compound & space group & method & incompressibility [GPa] & expt. \\
\hline
Ca3Cr2Si3O12 & Ia-3d & r2SCAN & 164 & bulk modulus = 165.2 GPa (uvarovite) \\
filled skutterudite CeOs$_4$P$_{12}$ & - & PBEsol, Reuss's bound at 300 K, on the crystal relaxed again in that & 186 & bulk modulus = 150 GPa (filled skutterudite, LaFe4P12 type, x-ray diffraction) \\
K$_2$Mg(CO$_3$)$_2$ & R$\bar{3}$m & r²SCAN+D4 & 67 & bulk modulus = 57 GPa (single crystal, synchrotron single-crystal XRD in a diamond-anvil cell) \\
trippkeite (CuAs$_2$O$_4$) & - & PBE0 & 24 & - \\
In & I4/mmm & revTPSS & 47 & bulk modulus = 41.1 GPa (fct) \\
stibnite Sb$_2$S$_3$ & - & r²SCANh & 21 & bulk modulus = 27.2 GPa (300 K, synchrotron powder XRD) \\
cubic perovskite TlMnCl3 & Pm-3m & r2SCAN & 39 & - \\
alpha-Mg & - & MS2 & 39 & bulk modulus = 35.7 GPa \\
alpha-quartz-type GaAsO$_4$ & P3$_1$21 & optB88-vdW, Reuss's bound, as under hydrostatic pressure & 37 & - \\
Ca$_4$GdO(BO$_3$)$_3$ & Cm & HSEsol & 111 & - \\
scheelite-type LiGdF$_4$ & - & optB86b-vdW & 80 & bulk modulus = 76 GPa (Birch-Murnaghan fit) \\
Fe$_2$SiO$_4$ & Pnma & r2SCAN & 140 & bulk modulus = 138 GPa \\
rocksalt EuSe & Fm$\bar{3}$m & vdW-DF3-opt2 & 50 & bulk modulus = 53 GPa (cubic) \\
Pt & - & revPBE & 236 & bulk modulus = 278 GPa \\
HgIn2Te4 & I-42m & r2SCAN & 28 & bulk modulus = 29.9 GPa (defect stannite, single crystal, 77 K, ultrasonic) \\
zincblende CuCl & - & r2SCAN & 58 & bulk modulus = 38.1 GPa (powder, high-pressure neutron diffraction) \\